Computed values

compound, space group, case, experiment, functional, remark, volume [Å³/atom]
SnOsO, Pmn2_1, -, -, DFT-PBE, doubtful: it relaxed to a cell whose proportions differ from the given one's by over 8%, 17.0
InGaAlAs3, P3m1, -, -, DFT (LDA), -, 24.0
Ir, -, at 10 GPa, Ir (Fm-3m) at ambient pressure: volume 14.15 Å³/atom (diffraction), rSCAN, -, 13.8
ZnS, P6_3mc, -, "volume 19.78 Å³/atom (16-layer polytype, diffraction)", DFT-r2SCAN, -, 19.6
Ru2ScKO6, I-42m, -, -, DFT-PBEsol, -, 11.2
Ti2Si3C5, P3m1, -, -, MACE-MPA-0 (machine-learned potential), -, 11.6
SiSn, F-43m, -, -, GFN1-xTB (tight binding), -, 27.4
VTiSr2O6, P4/mmm, -, -, DFT-r2SCAN, -, 11.7
Ca2SbH, P-6m2, at 6 GPa, -, DFT-PBEsol, -, 28.4
TaNbSi2, Pmm2, at 2.5 GPa, -, DFT-PBE, -, 15.6
MnBaSb, Pnma, -, -, DFT-PBE, -, 28.6
ZrGeSiO6, P2, -, -, MACE-MPA-0 (machine-learned potential), -, 18.7